PET-MAD-S 1.6 (machine-learned potential) gives ordered Hf$_{0.5}$Ti$_{0.5}$IrSi$_2$ in No. 6 (-2% uniaxial strain along [010]) a volume of 14.7 Å³ per atom.
hybrid DFT (HSE06) predicts that LiH (lithium hydride) in No. 225 has a calculated band gap of 3.98 eV.
r2SCAN+rVV10 predicts that Pb2SnI6 in P-3m1 has a bulk modulus of 14 GPa.
DFT (PBE) gives ordered Cd$_{0.5}$Zn$_{0.5}$Se in No. 156 a calculated smallest direct gap of 0.645 eV. As measured, Cd0.5Zn0.5Se (alloy, F-43m) has a band gap of 2.1 eV (experimental value quoted from Adachi's 2009 compilation).
optB88-vdW gives AlB$_3$N$_3$P in No. 44 (at 1.5 GPa) a calculated band gap of 1.18 eV.
DFT (LDA) predicts that TiCoSi in No. 62 (+3% uniaxial strain along [010], other dimensions held) has a density of states within about 0.4 eV of the Fermi level of 0.783 states/eV per atom, an energy relative to the unstrained cell of 11.12 meV/atom and a uniaxial stress, positive in tension of 8.844 GPa.
PET-MAD-S 1.6 (machine-learned potential) gives As (arsenic) in No. 221 a shear modulus (Hill average) of 27.76 GPa, a Young's modulus (Hill average) of 73.88 GPa, an elastic constant C11 of 159.1 GPa, an elastic constant C12 of 29.65 GPa and an elastic constant C44 of 14.45 GPa. Measurements on As (R-3m) find a Young's modulus of 75.8 GPa.
DFT (PBE) gives Sr$_2$FeNbO$_6$ (strontium iron niobate) in No. 123 (remark: not the ground state) a volume of 12.8 Å³ per atom.
hybrid DFT (HSE06) gives an isolated sheet of ScInSe$_2$Te (remark: doubtful) an ionization energy of 6.21 eV.
DFT (PBEsol) predicts that ilmenite-type ZnSnO3 in R-3 (+1.5% biaxial strain in the (0001) plane) has a volume of 11.6 Å³ per atom.
DFT (PBEsol) predicts that LaCuHf2O6 in P4/mmm has an electron effective mass of 0.41 electron masses.
DFT (PBEsol) gives Ga$_3$NPSb in No. 156 a density of 5.327 g/cm³, a mean distance to the nearest neighbour of 2.204 Å, a lattice constant a of 3.754 Å, a lattice constant c of 9.604 Å and a mean distance from the Ga site to its first shell of neighbours of 2.235 Å.